Simulation summary

V3FeO4F4 (space group Ama2); r²SCAN; largest spin moment on one atom 4.100 μB
TaSe2 (space group R-3m, No. 166); LDA; density of states within about 0.2 eV of the Fermi level 0.511 states/eV per atom; mean Fermi velocity 5.510 10⁵ m/s
InGa3P4 (space group R3m, No. 160), +1.5% biaxial strain parallel to (0001); HSE06; computed smallest direct gap 1.810 eV
V2O5 (space group I4/mmm, No. 139), at 5 gigapascals; PBE+U; density of states within about 0.2 eV of the Fermi level 0.233 states/eV per atom
TaMo2ReS8 (space group P2/m), at 1.5 GPa; LDA; density of states within about 0.4 eV of the Fermi level 0.449 states/eV per atom
Al5InAsSb5 (space group Cm, No. 8); PET-OMAD-S (machine-learned potential); lowest optical phonon at the zone centre (negative if imaginary) 37.84 cm⁻¹
Ti3SiO8 (space group P2/m, No. 10), -1.2% biaxial strain parallel to (001); LAK; hole mass (harmonic mean over directions) 2.213 m_e
tetragonal InTe (space group I4/mcm, No. 140), -2.25% [110] uniaxial strain; PBE; lattice constant a 8.521 Å; lattice constant c 7.227 Å; density 6.139 g/cm³; mean distance to the nearest neighbour 3.032 Å; shortest distance from Te to its first shell of neighbours 2.847 Å; longest distance from Te to its first shell of neighbours 2.855 Å [experiment: unstrained InTe (I4/mcm): a = 8.444, c = 7.136 Å, density = 6.29 g/cm³ (298 K)]
GaScAl2O6 (space group R3, No. 146), +2% biaxial strain parallel to (0001); PBEsol; mean in-plane stress, positive in tension 9.236 GPa
Fe2Co2Pd3 (space group I4mm, No. 107); PET-OMat-S (machine-learned potential); lowest optical phonon at the zone centre (negative if imaginary) 72.77 cm⁻¹
NbO2 (space group Fm-3m); LDA; density 7.095 g/cm³; mean distance to the nearest neighbour 2.117 Å; lattice constant a 4.890 Å; shortest distance from Nb to another atom 2.117 Å [experiment: NbO2 (tetragonal, I41/a): density = 5.9 g/cm³ (theoretical density)]
NiO (space group R-3m, No. 166), +2% [11-20] uniaxial strain; PBEsol; net magnetic moment 0.00 μB per atom